With DFT-LDA, we obtain for WPtSe4 [P2/m, No. 10] a density of states within about 0.2 eV of the Fermi level of 0.543 states/eV per atom. Calculations on Ta3S2 [Aem2] with DFT (PBE) yield a longest distance from S to its first shell of neighbours of 2.548 Å. Experiment gives unstrained Sb (R-3m) a volume of 30.20 Å³/atom (diffraction). Calculations on rhombohedral Sb [R-3m] (-2.25% uniaxial strain along [1-100]) with WC yield a volume of 30.4 Å³ per atom. Calculations on MnCrTl2Cl6 [P4/mmm, No. 123] (-2% uniaxial strain along [100]) with DFT (PBE) yield a lattice constant c of 10.02 Å, a density of 4.832 g/cm³, a mean distance to the nearest neighbour of 2.678 Å, a shortest distance from Tl to its first shell of neighbours of 3.461 Å, a longest distance from Tl to its first shell of neighbours of 3.616 Å and a mean transverse strain of 0.551 %. With DFT (r2SCAN), we obtain for an isolated sheet of CdI2 (cadmium(II) iodide) an energy of formation of -0.86 eV per atom. With PET-MAD-S 1.6 (machine-learned potential), we obtain for beta-elemental tin (+2% biaxial strain in the (001) plane) an energy relative to the unstrained cell of 6.528 meV/atom and a mean in-plane stress, positive in tension of 1.820 GPa. With DFT (r2SCAN), we obtain for Ta4NbCr3C4 [Pm] a volume of 12.4 Å³ per atom. Calculations on HfTiCN [Cm, No. 8] (+0.75% uniaxial strain along [010]) with PET-OMAD-S (machine-learned potential) yield a volume of 10.8 Å³ per atom. Calculations on Co5Pt2Cu [P3m1] (+0.5% biaxial strain in the (0001) plane) with PET-OMat-S (machine-learned potential) yield an energy relative to the unstrained cell of 0.786 meV/atom and a mean in-plane stress, positive in tension of 1.972 GPa. With DFT (PBEsol), we obtain for Sn3CuAu2 [Cm, No. 8] an energy of formation of -0.16 eV per atom. Calculations on a sheet of GeSb2Te4 with r2SCAN+rVV10 (remark: doubtful) yield an electron affinity of 4.17 eV. With PET-OMat-S (machine-learned potential), we obtain for AlNbO4 (aluminium niobate) [P-4m2, No. 115] (remark: without LO-TO splitting) a top optical phonon of 707 cm⁻¹. Calculations on Al2YLaO6 [R32, No. 155] with DFT (PBEsol) yield a mean electron mass of 1.29 electron masses. With DFT (r2SCAN), we obtain for NbTiSr2O6 [P4/mmm, No. 123] a density of states within about 0.2 eV of the Fermi level of 0.203 states/eV per atom. Calculations on In4Se3S [R3m, No. 160] (at 4 GPa) with hybrid DFT (HSE06) yield a calculated band gap of 1.06 eV. Calculations on Cd4S2SeTe [P3m1, No. 156] with DFT (PBE) (remark: doubtful: so small a gap may close between the k-points) yield a calculated band gap of 0.03 eV. Calculations on FeCo2Ni4Cu [Pmm2] with DFT (r2SCAN) yield a density of states within about 0.2 eV of the Fermi level of 0.588 states/eV per atom, a spin polarisation near the Fermi level of -52.15 % and a largest spin moment on one atom of 3.002 μB. Calculations on SnHf2GeO8 [Immm, No. 71] (+1.2% uniaxial strain along [100]) with HSE06@PBE yield a calculated smallest direct gap of 3.769 eV. With MACE-MPA-0 (machine-learned potential), we obtain for MgZn3S2Se2 [P3m1] a volume of 22.8 Å³ per atom. With HSE06@PBE, we obtain for Li8PtO6 [R-3] (at 10 GPa) a calculated smallest direct gap of 4.219 eV. With HSE06@PBE, we obtain for YCl3 [P63/m] (at 3 GPa) a calculated smallest direct gap of 5.610 eV. Calculations on Sn3ZrS8 [R-3m, No. 166] (-0.75% biaxial strain in the (0001) plane) with PET-OMat-S+D3(BJ) (machine-learned potential) (remark: without LO-TO splitting) yield a top optical phonon of 328 cm⁻¹. Calculations on ZrWGe4 [P2] with PET-MAD-S 1.6 (machine-learned potential) yield a lowest optical phonon at the zone centre (negative if imaginary) of 86.56 cm⁻¹. Calculations on FeMnLa2O6 [Fm-3m, No. 225] with DFT (PBEsol) yield a density of states within about 0.2 eV of the Fermi level of 0.249 states/eV per atom, a spin polarisation near the Fermi level of -98.03 % and a largest spin moment on one atom of 3.366 μB.